{"compound": "rhombohedral graphite (C)", "space_group": "R-3m, rhombohedral", "system": "starting from R-3m structure 1", "method": "LDA", "volume [Å^3/atom]": 8.6, "expt.": "volume = 8.74 Å³/atom (diffraction)"}
{"compound": "tetragonal MoSi2", "system": "+0.8% [110] uniaxial strain", "method": "PBEsol", "volume [Å^3/atom]": 13.4, "expt.": "unstrained MoSi2 (I4/mmm): volume = 13.42 Å³/atom (diffraction)"}
{"compound": "PtNi2", "space_group": "I4/mmm, tetragonal", "method": "PBE", "volume [Å^3/atom]": 12.6}
{"compound": "ordered CdSe0.5Te0.5", "space_group": "R-3m, rhombohedral", "system": "-1.2% [0001] uniaxial strain", "method": "PBEsol", "volume [Å^3/atom]": 24.6}
{"compound": "IrPt", "space_group": "C2/m, monoclinic", "system": "at p = 2 GPa", "method": "CHGNet 0.3.0 (machine-learned potential)", "volume [Å^3/atom]": 15.0}
{"compound": "ordered Cd0.5Zn0.5Mn2O4", "space_group": "F222, orthorhombic", "system": "(001) biaxial strain, ε = +3%", "method": "PBEsol", "volume [Å^3/atom]": 11.3}
{"compound": "HfMoP2", "space_group": "Imm2, orthorhombic", "system": "-2.4% [100] uniaxial strain", "method": "PET-OMat-S (machine-learned potential)", "volume [Å^3/atom]": 16.0}
{"compound": "Ru2Pd2GeSi3", "space_group": "Pm", "method": "PBEsol", "volume [Å^3/atom]": 14.2}